BiRhSe (P213): theory against experiment

Density: expt.: 10.47 g/cm³ (pyrite type, 298 K, ordered, X-ray density) | calculated: r2SCAN meta-GGA 10.19 g/cm³; DFT (PBEsol) 10.48 g/cm³; HSE06 hybrid DFT 10.42 g/cm³; r2SCAN+rVV10 10.32 g/cm³
Lattice constant a: expt.: 6.283 Å | calculated: r2SCAN meta-GGA 6.34 Å; HSE06 hybrid DFT 6.292 Å